DFT results

Within r²SCAN, LiC2O2 (C2/m, no. 12) (+2% biaxial strain parallel to (010)) is found to have a lowest zone-centre optic mode frequency (negative when imaginary) of 89.97 cm^-1. Within optPBE-vdW, ZnCd5Se6 (C2, no. 5) is found to have a volume of 25.9 Å^3/atom. stannite Cu2HgSnS4 was studied in PET-OMat-S (machine-learned potential), where its heat of formation equals -0.30 eV atom⁻¹. Within TPSS, NiAs-type ScTe (P63/mmc, no. 194) (+2% biaxial strain parallel to (11-20)) is found to have a near-Fermi-level density of states (DOS, window half-width ≈ 0.2 eV) of 0.850 states/eV per atom and a Fermi-surface average of vF of 2.909 10⁵ m/s. Within GGA-PBEsol, ordered LaSb0.2P0.8 (Immm, no. 71) is found to have a lowest zone-centre optic mode frequency (negative when imaginary) of 60.45 cm^-1. Within BLYP+U, KTiF5 (Immm) (remark: without LO-TO splitting) is found to have a maximum zone-center phonon frequency (no LO-TO splitting) of 610 cm^-1. Si3CO8 (C2, no. 5) was studied in GGA-PBEsol (remark: without LO-TO splitting), where its maximum zone-center phonon frequency (no LO-TO splitting) equals 1195 cm^-1. Within PET-OMat-S (machine-learned potential), Cu2In3 (P-3m1) (on the lattice of Ni2In3) is found to have a lowest zone-centre optic mode frequency (negative when imaginary) of 85.30 cm^-1. Ba2V3O9 (P21, no. 4) was studied in r²SCAN+D3(BJ)-ATM, where its maximum atom-resolved spin moment equals 0.768 μB. Within r²SCAN, Rb2SnF2Cl4 (C2/m, no. 12) is found to have a volume of 26.8 Å^3/atom. Within rev-vdW-DF2, Na2YBiO4 (P2/m) is found to have a CBM effective mass of 0.46 mₑ. VRh (P2/m, no. 10) (+1% biaxial strain parallel to (001)) was studied in DFT-LDA, where its near-Fermi-level density of states (DOS, window half-width ≈ 0.2 eV) equals 0.740 states/eV per atom, its energy relative to the unstrained structure equals 4.163 meV atom⁻¹ and its ⟨σ∥⟩ (tension positive) equals 4.624 GPa. Within r²SCAN, AgAlO2 (I-42d, no. 122) (remark: without LO-TO splitting) is found to have a maximum zone-center phonon frequency (no LO-TO splitting) of 824 cm^-1. When AgAlO2 (3-layer polytype, R-3m) is measured, the highest zone-centre phonon is 711 cm⁻¹ (powder, Raman). Within AM05, LaAuZn2In (F222) is found to have a volume of 20.5 Å^3/atom. ZnSiPSb (I212121, no. 24) was studied in HSE, where its volume equals 23.1 Å^3/atom. Within HSE06+D3, SeO2 (Pmc21, no. 26) (+2% uniaxial deformation along [010]) (remark: without LO-TO splitting) is found to have a maximum zone-center phonon frequency (no LO-TO splitting) of 960 cm^-1.